Sr3Cu2Sc2O5Se2 (I4/mmm): calculated and measured properties

### Band gap
| source | value | notes |
|---|---|---|
| HSE06 | 2.75 eV | calculated |
| N12 | 1.57 eV | calculated |
| LDA | 1.39 eV | calculated |
| r2SCAN | 2.01 eV | calculated |
| mBEEF | 2.09 eV | calculated |
| BLYP | 1.69 eV | calculated |
| TASK | 2.77 eV | calculated |
| r²SCAN+D3(BJ) | 2.13 eV | calculated |
| DD-PBE0 | 2.90 eV | calculated |
| vdW-DF-C09 | 1.53 eV | calculated |
| PBEsol | 1.56 eV | calculated |
| lab | 2.9 eV | - |